Simulation summary

compound, space group, case, experimental value, method, remark, result
BaSbAsP, C2, -, -, WC, -, calculated VBM–CBM gap 0.00 eV
PtTa, #51, -, -, GGA-PBEsol, -, electronic density of states near the Fermi level (within about 0.4 eV) 0.744 states/eV per atom
Sn2Ir, #225, -, -, OFR2, -, electronic density of states near the Fermi level (within about 0.4 eV) 0.444 states/eV per atom
CdBeGe2As4, #82, -, -, mBJ, -, reciprocal of the direction-averaged inverse hole effective mass 0.194 m₀
Ti2HfBa3O9, #164, "Ga replacing Ti, sublattice concentration 1/6", -, r2SCAN+D3(BJ), -, substitution energy 6.17 eV
Ga2V3TaC2, #156, -, -, GGA-PBEsol, -, elastic constant C33 314.6 GPa; elastic constant C44 150.9 GPa; Poisson's ratio νH in the Hill approximation 0.226
Ti5HfN6, #123, "neutral Hf-on-Ti antisite defect (site 2 of 3), 48-atom supercell, elemental reference states", -, r2SCAN meta-GGA, doubtful, formation energy 0.28 eV
silver aluminium telluride, #122, "W replacing Ag, sublattice concentration 1/8", -, AM05, doubtful: it includes the strain energy of another functional's geometry, substitution energy 5.07 eV
bcc iron, -, "substitutional Sb atom, sublattice concentration 1/32", -, TM, doubtful: it includes the strain energy of another functional's geometry, substitution energy -0.08 eV
Zn4Pd5Pt4 (110), #87, slab thickness = 13.7 Å, -, PET-OMat-S (machine-learned potential), -, surface energy γ 1.56 J/m²
CsCN4O2, #2, -, -, HSE12, -, calculated smallest valence-to-conduction band gap at the same k-point 3.023 eV
NiNa4TeO6, #2, "neutral missing Ni atom, supercell of 48 atoms", -, HSE06 hybrid DFT, -, calculated gap between the highest occupied and lowest unoccupied levels 1.567 eV; cell spin magnetic moment 6 Bohr magnetons; maximum spin magnetic moment on a single atom 2.071 Bohr magnetons
IrNiCuAl, -, "(110) film, about 8 Å thick, with Ga for the outermost Al", -, r2SCAN meta-GGA, -, vacuum work function 4.92 eV
thallous carbonate (001), #12, slab thickness = 6.4 Å, -, r2SCAN+rVV10, -, IP 5.63 eV
strontium pyroantimonate, #36, -, -, DFT-LDA, doubtful: it includes the strain energy of another functional's geometry, enthalpy of formation -2.28 eV per atom
delafossite silver aluminum oxide, #166, "Rh replacing Ag, sublattice concentration 1/7", "undoped AgAlO2 (R-3m): optical gap = 3.6 eV (powder, diffuse reflectance)", HSE06 hybrid DFT, doubtful, calculated largest gap near EF 1.161 eV